Simulation summary

Calculations on NbTaLi2O6 in R3, No. 146 (+1.5% isotropic strain within the (11-20) plane) with GGA-PBE yield an E_strained − E_unstrained of 3.250 meV atom⁻¹ and an average in-plane normal stress (+ tensile, − compressive) of 3.447 GPa.

With GFN1-xTB (tight binding), we obtain for Sn6Ge3Si in R3m, No. 160 a lowest zone-centre optic mode frequency (negative when imaginary) of 11.46 1/cm.

With HSE06@PBE, we obtain for NbYO4 in Cmmm, No. 65 a calculated lowest direct band-gap energy E_dir of 4.474 eV. Experiment gives NbYO4 (monoclinic fergusonite, C2/c) a band gap of 4.56 eV (powder, 300 K, diffuse reflectance).

With r²SCAN+rVV10, we obtain for delta-GaSe in P6_3mc, No. 186 an enthalpy of formation of -0.68 eV/atom. In experiments on GaSe (P-6m2), the formation enthalpy is -159 kJ/mol (298 K).

Calculations on chalcopyrite InLiTe2 in I-42d, No. 122 with GGA-PBEsol yield a calculated lowest direct band-gap energy E_dir of 1.443 eV. In the lab, it shows a band gap of 1.46 eV (chalcopyrite).

Calculations on Zn2SiGeN4 in Pc, No. 7 (under biaxial strain of +2% in the (001) plane, other dimensions fixed) with GGA-PBEsol yield a ⟨dNN⟩ of 1.850 angstrom, a minimum distance from Zn to its nearest neighbors of 2.036 angstrom and a longest center-to-vertex distance in the Zn coordination polyhedron of 2.079 angstrom.

With GGA-PBE, we obtain for Sn2VSc in Pmn2_1, No. 31 (spin polarization neglected) (remark: doubtful: it includes the strain energy of another functional's geometry) an energy difference E − EFM (reference initialized as FM) of 131.9 meV per V atom.

Calculations on CaSe2 in I4/mmm, No. 139 (under uniaxial strain of +3% in the [001] direction) with PBE+D3(BJ) yield a lowest zone-centre optic mode frequency (negative when imaginary) of 34.69 1/cm.

With rev-vdW-DF2, we obtain for TiPbCl6 in R3, No. 146 (+1% isotropic strain within the (0001) plane) an E_strained − E_unstrained of 0.600 meV atom⁻¹ and an average in-plane normal stress (+ tensile, − compressive) of 0.364 GPa.

With PET-MAD-S 1.6 (machine-learned potential), we obtain for CuCoSi4 in R-3m, No. 166 a volume per atom of 13.5 Å3/atom.

Calculations on Al3GaIn2N6 in Cm, No. 8 with PET-MAD-S 1.6+D3(BJ) (machine-learned potential) yield an enthalpy of formation of -0.96 eV/atom.

Calculations on HfPbO2S in P4/mmm, No. 123 with GGA-PBEsol yield a unit-cell parameter a of 4.095 angstrom, a unit-cell edge length c of 5.119 angstrom, a D_calc of 8.703 g/cc, a ⟨dNN⟩ of 2.319 angstrom, a minimum distance from O to its nearest neighbors of 2.047 angstrom and a longest center-to-vertex distance in the O coordination polyhedron of 2.047 angstrom.

With GGA-PBEsol, we obtain for Ba2ZrTiO6 in Fm-3m (+1.5% biaxial strain in the (001) plane) an effective mass of electrons of 0.61 m₀.

With GGA-PBE, we obtain for TiMoN2 in P-6m2 an enthalpy of formation of -0.93 eV/atom.

With r²SCAN, we obtain for Rh3ErC in Pm-3m, No. 221 a maximum site-projected spin moment of 2.949 μB.

Calculations on Sr2HfTaO6 in C2/m with MACE-MPA-0 (machine-learned potential) yield an isotropic shear modulus μ (Hill approximation) of 47.98 GPa, a Hill Young's modulus EH of 130.7 GPa, a Voigt-Reuss-Hill Poisson ratio ν_VRH of 0.362, a speed of sound (longitudinal, polycrystalline) of 5.372 km s⁻¹, a speed of sound (shear waves, polycrystal) of 2.501 km s⁻¹ and a Debye temperature from elastic constants of 350.8 K.